According to PET-OMat-S (machine-learned potential), hexagonal lithium bismuthide (Li₃Bi) [#194] has a cell volume per atom of 21 Å³/atom.

At the DFT (r2SCAN) level, Zr2RuPtNi2Si4 [C222] shows a cell volume per atom of 15 Å³/atom.

At the PET-OMAD-S (machine-learned potential) level, rhombohedral TaNb₂N₃ [#155] shows a cell volume per atom of 11 Å³/atom.

At the PET-OMat-S (machine-learned potential) level, orthorhombic VNbO₄ [#65] shows a cell volume per atom of 12 Å³/atom.

At the MACE-MPA-0 (machine-learned potential) level, cubic HfNiGe [#216] shows a cell volume per atom of 17 Å³/atom.

According to DFT-PBE, SbPO5 [C2/c] has a cell volume per atom of 13 Å³/atom. Experiment gives it a volume of 12.35 Å³/atom (diffraction).

According to PET-MAD-S 1.6 (machine-learned potential), tetragonal ordered KBr₀.₅Cl₀.₅ [#123] has a cell volume per atom of 34 Å³/atom.

At the PBE+D3(BJ) level, orthorhombic NbMoS₄ [#51] shows a cell volume per atom of 18 Å³/atom.

At the DFT-PBE level, Al8C3Si2Ge [Cm] shows a cell volume per atom of 16 Å³/atom.

According to PET-OMat-S (machine-learned potential), W3Mo2 [C2/m] has a cell volume per atom of 16 Å³/atom.

At the PET-OMat-S (machine-learned potential) level, trigonal BaSrZnAs₂ [#156] shows a cell volume per atom of 30 Å³/atom.

According to PET-MAD-S 1.6 (machine-learned potential), orthorhombic zirconia (ZrO₂) [#29] has a cell volume per atom of 11 Å³/atom. When it is measured, the volume is 11.28 Å³/atom (diffraction).

At the MACE-MPA-0 (machine-learned potential) level, spinel MgRh₂O₄ shows a cell volume per atom of 12 Å³/atom. Experimentally, MgRh2O4 (Fd-3m) has a volume of 11.08 Å³/atom (diffraction).

According to rev-vdW-DF2, rhombohedral ordered InTe₀.₅Se₀.₅ [#160] has a cell volume per atom of 34 Å³/atom.

At the DFT-PBEsol level, Cu4OS [P-43m] shows a cell volume per atom of 16 Å³/atom.

According to PET-MAD-S 1.6 (machine-learned potential), tetragonal ordered Sr₀.₅Ca₁.₅HgSn [#115] has a cell volume per atom of 29 Å³/atom.